{"formula": "silver thorium fluoride (Ag2ThF6)", "sg": "P-62m, #189", "xc": "HSE", "computed direct band gap [eV]": 4.54}
{"formula": "cesium chromium oxide (Cs3Cr4O12)", "sg": "R3, #146", "xc": "r²SCAN", "density [g/cm^3]": 3.52, "formation energy ΔE_cp relative to the most competing phases [meV per atom]": 13, "cohesive energy [eV atom⁻¹]": 4.73}
{"formula": "SrCoGe2O6", "sg": "C2/c, #15", "xc": "PBEsol+DMFT at 600 K, paramagnetic", "maximum instantaneous local moment along a single axis (DMFT) [Bohr magnetons]": 2.90, "largest long-lived local moment along one axis in paramagnetic DMFT [Bohr magnetons]": 2.9, "paramagnetic bandgap E_g calculated with DMFT [eV]": 2.8}
{"formula": "potassium lutetium sulfide (KLuS2)", "sg": "P63/mmc, #194", "xc": "r²SCAN", "G [GPa]": 32, "elastic modulus (E) [GPa]": 80}
{"formula": "chromium iridium silicide (Cr6IrSi)", "sg": "Pm-3, #200", "xc": "GGA-PBE", "volume per atom [A^3/atom]": 12.1}
{"formula": "Tl2CaTa2O7", "sg": "C2/m", "xc": "r²SCAN+rVV10", "volume per atom [A^3/atom]": 14.6}
{"formula": "Tm-Ir-Cu compound Tm2Ir3Cu", "sg": "R-3m, #166", "xc": "r²SCAN", "density [g/cm^3]": 16.02, "formation energy ΔE_cp relative to the most competing phases [meV per atom]": 20, "density of states at the Fermi energy [per eV per atom]": 0.71}
{"formula": "Pd-Ga compound PdGa", "sg": "P213, #198", "xc": "GGA-PBE", "net magnetic moment μ [μB per atom]": 0.00}
{"formula": "Ca2YSbO6", "sg": "P21/c, #14", "xc": "HSE", "computed direct band gap [eV]": 6.10}
{"formula": "potassium aluminum fluoride (K3AlF6)", "sg": "Fm-3m, #225", "xc": "r²SCAN+rVV10", "net magnetic moment μ [μB per atom]": 0.00}
{"formula": "La3V2N6", "sg": "I4/mmm", "xc": "GGA-PBE", "G [GPa]": 83, "elastic modulus (E) [GPa]": 210}
{"formula": "sodium iron oxide (NaFeO2)", "sg": "P213, #198", "xc": "r²SCAN+U", "largest atomic magnetic moment [Bohr magnetons]": 3.66, "μ_0M [T]": 0.00, "E(lowest non-FM order) − E(FM) [meV per magnetic atom]": -310, "experiment": "NaFeO2 (R-3m): saturation moment per atom 1.25 μB (in a saturating field, pulsed-field magnetization to 25 T); NaFeO2 (β, Pna21): ordered moment 4.2 μB (for Fe, 290 K)"}
{"formula": "potassium scandium vanadium oxide (K3ScV2O8)", "sg": "P-3m1, #164", "xc": "GGA-PBE", "computed E_g [eV]": 3.08}
{"formula": "MgHfF6", "sg": "R-3", "xc": "r²SCAN", "bulk modulus B [GPa]": 12}
{"formula": "lanthanum rhenium silicide (LaRe2Si2)", "sg": "I4/mmm, #139", "xc": "r²SCAN", "formation energy per atom [eV atom⁻¹]": -0.46}
{"formula": "lead manganese iron oxide (Pb2MnFeO6)", "sg": "I4mm, #107", "xc": "r²SCAN+rVV10", "formation energy per atom [eV atom⁻¹]": -1.55}
{"formula": "thorium ruthenium boride (ThRu2B2)", "sg": "Fddd, #70", "xc": "r²SCAN", "G [GPa]": 59, "elastic modulus (E) [GPa]": 161}
{"formula": "lanthanum hafnium oxide (La2HfO5)", "sg": "C2/c, #15", "xc": "GGA-PBE", "computed direct band gap [eV]": 3.37}
{"formula": "cesium cobalt oxide (CsCoO2)", "sg": "Fdd2, #43", "xc": "r²SCAN+U", "net magnetic moment μ [μB per atom]": 0.00}
{"formula": "CsSb2F11", "sg": "P21/c, #14", "xc": "r²SCAN+rVV10", "volume per atom [A^3/atom]": 16.0}
{"formula": "lithium chromium selenide (Li2CrSe2)", "sg": "I-42d, #122", "xc": "r²SCAN+rVV10", "density [g/cm^3]": 3.48, "formation energy ΔE_cp relative to the most competing phases [meV per atom]": 186, "cohesive energy [eV atom⁻¹]": 3.45, "density of states at the Fermi energy [per eV per atom]": 0.39}
{"formula": "indium bromide (InBr)", "sg": "P4mm, #99", "xc": "HSE", "computed direct band gap [eV]": 1.79, "experiment": "InBr (Cmcm): smallest direct gap 2.33 eV (2 K, polarised reflection)"}
{"formula": "potassium iron phosphide (KFe2P2)", "sg": "I4/mmm, #139", "case": "nonmagnetic calculation", "xc": "r²SCAN+rVV10", "volume per atom [A^3/atom]": 17.5}
{"formula": "cesium potassium gold fluoride (Cs2KAuF6)", "sg": "P4/m, #83", "xc": "r²SCAN", "formation energy per atom [eV atom⁻¹]": -2.33}